| compound | symmetry | system | theory | remark | result | experimental value |
|---|---|---|---|---|---|---|
| ZrTi$_3$MoN$_5$ | R3m, no. 160 | - | PET-OMat-S (machine-learned potential) | - | C$_{44}$ 171.2 GPa | - |
| Pb$_4$C$_3$Ge | Cm, no. 8 | - | GGA-PBE | - | volume 21 A^3/atom | - |
| NbVC | P3m1, no. 156 | +4.5% biaxial strain parallel to (11$\bar{2}$0), zero out-of-plane strain | MACE-MPA-0 (machine-learned potential) | - | energy relative to the unstrained structure 70.97 meV/atom; avg. in-plane stress (+ = tension) 17.41 GPa | - |
| hP12-WB$_2$ | P6$_3$/mmc, no. 194 | (10$\bar{1}$0) in-plane biaxial strain of -0.8% | r²SCAN | - | volume 9 A^3/atom | unstrained WB2 (P63/mmc): volume 8.91 Å³/atom (diffraction) |
| CuAu-ordered Ga$_2$SbAs | - | - | SevenNet-l3i5 (machine-learned potential) | - | bulk modulus B 48 GPa | - |
| CrSe | P6$_3$/mmc, no. 194 | - | WC | not the ground state | mean density of states in a window of roughly ±0.2 eV centred on E$_F$ 0.725 states/eV per atom; mean carrier speed at the Fermi energy 3.358 10⁵ m/s; spin polarization around the Fermi energy 44.12 %; highest spin magnetic moment among all atomic sites 2.904 Bohr magnetons | ordered moment 2.9 μB (powder, for Cr, in the basal plane, neutron diffraction) |
| Pt$_2$GeSi$_2$ | I4/mmm, no. 139 | - | GGA-PBEsol | - | heat of formation -0.3 eV/atom | - |
| GaN | P6$_3$/mmc, no. 194 | - | LDA | - | mass density 7.413 g/cm3; mean nearest-neighbour (NN) spacing 2.110 Å; cell parameter a 2.944 Å; lattice parameter c 4.997 Å; min. NN distance for Ga 2.110 Å | GaN (wurtzite, P63mc): density 6.15 g/cm³ (300 K) |